{"formula": "zinc-blende InAs", "sg": "No. 216", "case": "+3.6% [001]/[110] shear strain", "xc": "revPBE", "energy relative to the unstrained cell [meV/atom]": 3.825, "shear stress [GPa]": 1.143}
{"formula": "LaYTa2O8", "sg": "P2", "case": "+1% biaxial strain in the (010) plane", "xc": "PBEsol", "volume [Å³ per atom]": 13.0}
{"formula": "WMoS4", "case": "sheet", "xc": "PBEsol", "ionization potential [eV]": 5.86}
{"formula": "monoclinic ordered In2S1.5Se1.5", "sg": "No. 10", "xc": "PBE+D3(BJ)", "bulk modulus [GPa]": 37}
{"formula": "cubic K3SbTe4", "sg": "No. 217", "xc": "PBEsol", "remark": "doubtful: the gap is so narrow that the bands may be inverted", "hole mass (harmonic mean over directions) [m_e]": 0.817}
{"formula": "MgSiNi3", "sg": "Pm-3m", "xc": "PBE", "energy of formation [eV per atom]": 0.04}
{"formula": "cubic CdCu3O4", "sg": "No. 221", "xc": "PET-OMat-S (machine-learned potential)", "lowest optical phonon at the zone centre (negative if imaginary) [cm⁻¹]": 53.08}
{"formula": "tetragonal PtCoNi6", "sg": "No. 123", "xc": "PBE", "net moment [μB per atom]": 0.72}
{"formula": "Pd2Si", "sg": "Pnma", "lab value": "Pd2Si (P-62m): volume = 13.94 Å³/atom (diffraction)", "xc": "SevenNet-0 (machine-learned potential)", "volume [Å³ per atom]": 14.6}
{"formula": "trigonal Al3B3N4As2", "sg": "No. 156", "case": "pressure: 3 GPa", "xc": "r2SCAN+D3(BJ)", "change in volume [%]": -6.428}
{"formula": "Hf3Zr2N5", "sg": "R-3m", "case": "-0.75% biaxial strain in the (0001) plane", "xc": "MACE-MPA-0 (machine-learned potential)", "energy relative to the unstrained cell [meV/atom]": 1.771, "mean in-plane stress, positive in tension [GPa]": -3.201}
{"formula": "SnGa4Se7", "sg": "Pc", "case": "+0.5% uniaxial strain along [001]", "lab value": "unstrained SnGa4Se7 (Pc): band gap = 2.55 eV", "xc": "PBEsol", "theoretical smallest direct gap [eV]": 1.715}
{"formula": "rhombohedral CdCl2", "sg": "No. 166", "lab value": "band gap = 6.4 eV (single crystal, near-normal-incidence reflectance)", "xc": "HSE06@PBE", "theoretical band gap [eV]": 4.71}
{"formula": "cubic CsLiMoO4", "lab value": "optical gap = 4.2 eV (single crystal, optical absorption edge)", "xc": "GW (G0W0@PBE)", "theoretical band gap [eV]": 6.33}
{"formula": "Ga4As3", "sg": "R-3m", "xc": "PET-OMat-S (machine-learned potential)", "elastic constant C44 [GPa]": 6.87, "Poisson's ratio (Hill average)": 0.446, "longitudinal speed of sound in a polycrystal [km/s]": 3.193, "transverse speed of sound in a polycrystal [km/s]": 0.999, "elastic Debye temperature [K]": 124.8}
{"formula": "trigonal In2GaAl3N6", "sg": "No. 156", "xc": "PET-OMat-S (machine-learned potential)", "energy of formation [eV per atom]": -0.71}
{"formula": "LiLaHfTiO6", "sg": "F-43m", "case": "at 10 GPa", "xc": "r2SCAN", "volume [Å³ per atom]": 11.9}
{"formula": "CuPt-ordered InAs0.5Sb0.5", "sg": "No. 160", "case": "under biaxial strain of +0.5% in the (10-10) plane", "xc": "CHGNet 0.3.0 (machine-learned potential)", "energy relative to the unstrained cell [meV/atom]": 0.021, "mean in-plane stress, positive in tension [GPa]": 0.010}
{"formula": "tetragonal NaYO2", "sg": "No. 141", "case": "same cell size and shape as NaLuO2", "xc": "MACE-MPA-0 (machine-learned potential)", "remark": "without LO-TO splitting", "top optical phonon [cm⁻¹]": 429}
{"formula": "tetragonal LuTaO4", "sg": "No. 115", "xc": "PBE", "remark": "doubtful", "mean distance to the nearest neighbour [Å]": 2.075, "lattice constant c [Å]": 5.392, "mean distance from the Lu site to its 4 nearest neighbours [Å]": 2.144}
{"formula": "monoclinic InGa3AlN5", "sg": "No. 8", "case": "uniaxially strained by +3% along [100]", "xc": "PBE", "longest distance from N to its first shell of neighbours [Å]": 2.200, "mean transverse strain [%]": -0.570}
{"formula": "trigonal KTlBr2", "sg": "No. 164", "xc": "RPBE", "volume [Å³ per atom]": 42.3}
{"formula": "cubic CdSeO4", "sg": "No. 216", "case": "pressure: 1.5 GPa", "xc": "r2SCAN+rVV10", "volume [Å³ per atom]": 26.6}
{"formula": "orthorhombic Fe2PtCo", "sg": "No. 47", "xc": "EAM (force field)", "lowest optical phonon at the zone centre (negative if imaginary) [cm⁻¹]": 86.83}